PBE predicts that LiAg7 in Fm-3m (+1.5% shear strain between [001] and [110]) (remark: doubtful: the k-mesh, or the interpolation on it, may be too coarse) has a density of states within about 0.2 eV of the Fermi energy of 0.287 states/eV per atom. PBE gives breithauptite (NiSb) in P63/mmc a density of states within about 0.2 eV of the Fermi energy of 0.610 states/eV per atom and a mean Fermi speed of 5.783 10⁵ m/s. PBE+rVV10L predicts that Hf<sub>3</sub>ZrN<sub>2</sub> in Amm2, No. 38 has a density of states within about 0.2 eV of the Fermi energy of 0.441 states/eV per atom. PBE+D3(BJ) predicts that NbMoSe<sub>2</sub>S<sub>2</sub> in P3m1, No. 156 has a density of states within about 0.2 eV of the Fermi energy of 0.469 states/eV per atom. PBE predicts that Ni<sub>3</sub>Cu in I4/mmm, No. 139 (remark: doubtful) has a density of states within about 0.2 eV of the Fermi energy of 1.246 states/eV per atom. PBEsol gives Ag3Cu3Al2 in R-3m (-3.6% biaxial strain in the (0001) plane, other dimensions held) (remark: doubtful: the k-mesh, or the interpolation on it, may be too coarse) a density of states within about 0.2 eV of the Fermi energy of 0.262 states/eV per atom. LAK gives romarchite (SnO) (biaxial ε<sub>∥</sub> = -1.2%, (001) plane) a density of states within about 0.2 eV of the Fermi energy of 0.032 states/eV per atom. PBEsol predicts that TiNi<sub>3</sub> in Pm-3m, No. 221 (cell parameters taken from FeNi<sub>3</sub>) (remark: doubtful) has a density of states within about 0.2 eV of the Fermi energy of 0.226 states/eV per atom. AM05 predicts that Ag in Fm-3m has a density of states within about 0.2 eV of the Fermi energy of 0.258 states/eV per atom, a mean Fermi speed of 14.52 10⁵ m/s, a stiffness matrix element C11 of 130.5 GPa, a stiffness matrix element C12 of 100.3 GPa and a stiffness matrix element C44 of 58.37 GPa. When it is measured, the C11 is 124 GPa (single crystal, 300 K), the C12 is 89.7 GPa (single crystal, 293 K, isothermal) and the C44 is 46.1 GPa (single crystal). PBE predicts that Hf2WMoN4 in C2/m (at 1.5 GPa) has a density of states within about 0.2 eV of the Fermi energy of 0.250 states/eV per atom. LDA predicts that AlBP<sub>2</sub> in P-3m1, No. 164 has a density of states within about 0.2 eV of the Fermi energy of 0.299 states/eV per atom. revPBE predicts that rock-salt LaSb in Fm-3m, No. 225 (remark: doubtful) has a density of states within about 0.2 eV of the Fermi energy of 0.126 states/eV per atom. rSCAN gives Pd<sub>2</sub>GeSi in P2<sub>1</sub>/m, No. 11 ([001]–[100] shear strain: +4.5%) a density of states within about 0.2 eV of the Fermi energy of 0.281 states/eV per atom. LDA gives ZrMoGeSi<sub>3</sub> in Amm2, No. 38 (uniaxial [100] strain of -0.75%) a density of states within about 0.2 eV of the Fermi energy of 0.401 states/eV per atom. PBEsol gives CoAuSi<sub>2</sub>As<sub>2</sub> in R3m, No. 160 a density of states within about 0.2 eV of the Fermi energy of 0.587 states/eV per atom. PBEsol gives CuGaO<sub>2</sub> in P3m1, No. 156 a density of states within about 0.2 eV of the Fermi energy of 0.410 states/eV per atom, a mean Fermi speed of 1.353 10⁵ m/s, a spin polarization around the Fermi energy of -16.97 % and a largest atomic spin magnetic moment of 0.097 μB. WC predicts that fluorite-type CoSi2 in Fm-3m has a density of states within about 0.2 eV of the Fermi energy of 0.339 states/eV per atom and a mean Fermi speed of 7.522 10⁵ m/s. PBE+D3(BJ) gives GeSi<sub>3</sub>C<sub>3</sub>Sn in Pm, No. 6 a density of states within about 0.2 eV of the Fermi energy of 0.104 states/eV per atom. r2SCAN gives TiCu in P-6m2, No. 187 a density of states within about 0.2 eV of the Fermi energy of 1.103 states/eV per atom and a mean Fermi speed of 2.899 10⁵ m/s. PBE gives CrVCN in R3m a density of states within about 0.2 eV of the Fermi energy of 0.630 states/eV per atom, a mean Fermi speed of 2.403 10⁵ m/s, a spin polarization around the Fermi energy of 34.24 % and a largest atomic spin magnetic moment of 1.951 μB. r2SCAN gives InGa<sub>2</sub>PBi<sub>2</sub> in I-4m2, No. 119 a density of states within about 0.2 eV of the Fermi energy of 0.082 states/eV per atom. optB86b-vdW gives rock-salt TiN in Fm-3m (+1.5% biaxial strain in the (001) plane) a density of states within about 0.2 eV of the Fermi energy of 0.436 states/eV per atom, a mean Fermi speed of 6.843 10⁵ m/s, an E<sub>strained</sub> − E<sub>unstrained</sub> of 8.451 meV/atom and a half-trace of the in-plane stress tensor (compression negative) of 9.592 GPa. LDA predicts that Fe2SeTe in P4mm has a density of states within about 0.2 eV of the Fermi energy of 0.917 states/eV per atom, a mean Fermi speed of 2.402 10⁵ m/s, a spin polarization around the Fermi energy of -21.08 % and a largest atomic spin magnetic moment of 1.599 μB. r2SCAN predicts that Ti in Fm-3m, No. 225 has a density of states within about 0.2 eV of the Fermi energy of 1.565 states/eV per atom, a mean Fermi speed of 3.472 10⁵ m/s and an energy with respect to the hexagonal close-packed structure of 70.97 meV/atom. r²SCAN+rVV10 predicts that HfSeTe in P-3m1 has a density of states within about 0.2 eV of the Fermi energy of 0.147 states/eV per atom. PBE gives bcc Sb a density of states within about 0.2 eV of the Fermi energy of 0.639 states/eV per atom. PBE gives Tl<sub>3</sub>Ge in P6<sub>3</sub>/mmc, No. 194 (cell parameters taken from Tl<sub>3</sub>Pb) (remark: doubtful) a density of states within about 0.2 eV of the Fermi energy of 0.610 states/eV per atom. revPBE predicts that SrCoNO<sub>2</sub> in P4/mmm, No. 123 has a density of states within about 0.2 eV of the Fermi energy of 0.719 states/eV per atom, a spin polarization around the Fermi energy of -34.85 % and a largest atomic spin magnetic moment of 0.403 μB. WC gives PdSb in P63/mmc (started as wurtzite) a density of states within about 0.2 eV of the Fermi energy of 0.690 states/eV per atom. optB88-vdW gives fcc Ir a density of states within about 0.2 eV of the Fermi energy of 0.991 states/eV per atom, a mean Fermi speed of 7.503 10⁵ m/s, a Voigt–Reuss–Hill shear modulus of 212.4 GPa, a Hill-averaged Young's modulus of 528.1 GPa, a stiffness matrix element C11 of 568.6 GPa and a stiffness matrix element C12 of 229.3 GPa. When it is measured, the shear modulus is 209 GPa (polycrystal, 298 K), the Young's modulus is 520 GPa (291 K), the C11 is 609 GPa and the C12 is 242 GPa (single crystal, 300 K). rev-vdW-DF2 predicts that BiTaTe<sub>4</sub> in P-6m2, No. 187 (uniaxial ε_[11-20] = -2.25%, ε<sub>⊥</sub> = 0) has a density of states within about 0.2 eV of the Fermi energy of 0.865 states/eV per atom, an E<sub>strained</sub> − E<sub>unstrained</sub> of 1.820 meV/atom and an applied uniaxial stress (σ > 0 for tension) of -0.719 GPa. PBEsol predicts that rock-salt VN has a density of states within about 0.2 eV of the Fermi energy of 0.824 states/eV per atom, a mean Fermi speed of 4.503 10⁵ m/s, a Voigt–Reuss–Hill shear modulus of 172.8 GPa, a Hill-averaged Young's modulus of 444.1 GPa, a stiffness matrix element C11 of 693.1 GPa and a stiffness matrix element C12 of 170.5 GPa. Measurements on VN (Fm-3m) find a shear modulus of 159 GPa (isotropic average) and a Young's modulus of 357 GPa (NaCl type). Measurements on VN (Fm-3m) find a C11 of 533 GPa (film, line-focus acoustic microscopy) and a C12 of 135 GPa (film, line-focus acoustic microscopy).